When KCd2 (space group Imma) is calculated with r2SCAN meta-GGA, the average volume per atom is 31 A^3/atom. We ran r2SCAN meta-GGA on cubic CaMgAg2 (space group Fm-3m) and found that its average volume per atom is 22 A^3/atom. When cubic Rh2HgSn (space group Fm-3m) is calculated with DFT (PBEsol), the average volume per atom is 16 A^3/atom. When tetragonal KF3 (space group I4/mcm) is calculated with r2SCAN meta-GGA, the average volume per atom is 16 A^3/atom. We ran r2SCAN meta-GGA on maleevite (BaSi2B2O8) and found that its average volume per atom is 12 A^3/atom. Experimentally, it has a volume of 11.57 Å³/atom (diffraction). When tetragonal Mg2Pt (space group I4/mcm) is calculated with r2SCAN meta-GGA, the average volume per atom is 19 A^3/atom. When trigonal Cs2SrCdBr6 (space group P-3m1) is calculated with r²SCAN+rVV10, the average volume per atom is 37 A^3/atom. We ran r2SCAN meta-GGA on cubic Ni3H4 (space group Pm-3m) and found that its average volume per atom is 6 A^3/atom. We ran r2SCAN meta-GGA on TaNSe (space group Pmmn) and found that its average volume per atom is 19 A^3/atom. We ran r2SCAN meta-GGA on tetragonal NaInH4 (space group I4_1/a) and found that its average volume per atom is 13 A^3/atom. We ran r2SCAN meta-GGA on hexagonal BaCuGa (space group P-6m2) and found that its average volume per atom is 27 A^3/atom. When SbAsO4 (space group P21/m) is calculated with r²SCAN+rVV10, the average volume per atom is 15 A^3/atom. In the lab, it shows a volume of 14.65 Å³/atom (diffraction).